Compound; Space group; System; Theory; Volume per atom [Å³ per atom]; measured
B3N2As; P3m1; external pressure of 8 GPa; DFT-PBEsol; 7.9; -
CsCl-type FeCo; -; -; DFT-PBEsol; 11.0; volume = 11.66 Å³/atom (diffraction)